CdCaF4 [P4/mmm] | r2SCAN+rVV10 | shear modulus G: 40 GPa | Young's modulus of elasticity: 106 GPa
Al4CdAs4Se [R3m] | r2SCAN meta-GGA | shear modulus G: 37 GPa | Young's modulus of elasticity: 94 GPa
NiNbSi [Pnma] | r2SCAN meta-GGA | shear modulus G: 105 GPa | Young's modulus of elasticity: 272 GPa
Sn2Ti5 [C2/m] | DFT (PBEsol) | shear modulus G: 61 GPa | Young's modulus of elasticity: 158 GPa
TiTbO3F [P2_1/c] | r2SCAN meta-GGA | shear modulus G: 73 GPa | Young's modulus of elasticity: 189 GPa
BiMg3Sb [P3m1] | r2SCAN meta-GGA | shear modulus G: 18 GPa | Young's modulus of elasticity: 47 GPa
LiBa2Sn6 [P-3m1] | DFT (PBEsol) | shear modulus G: 19 GPa | Young's modulus of elasticity: 48 GPa
zinc-blende InSb [F-43m] | r2SCAN meta-GGA | shear modulus G: 22 GPa | Young's modulus of elasticity: 58 GPa; vs expt.: shear modulus = 22.1 GPa (isotropic average of measured elastic constants), Young's modulus = 61.9 GPa (zincblende, isotropic polycrystal average)
InSbSe [Pnma] | r2SCAN+rVV10 | shear modulus G: 18 GPa | Young's modulus of elasticity: 45 GPa
UB12 [Fm-3m] | r2SCAN meta-GGA | shear modulus G: 234 GPa | Young's modulus of elasticity: 527 GPa
inverse trirutile WCr2O6 | r2SCAN+U+rVV10 | shear modulus G: 113 GPa | Young's modulus of elasticity: 292 GPa
In3PTe3 [Pmn2_1] | r2SCAN+rVV10 | shear modulus G: 18 GPa | Young's modulus of elasticity: 46 GPa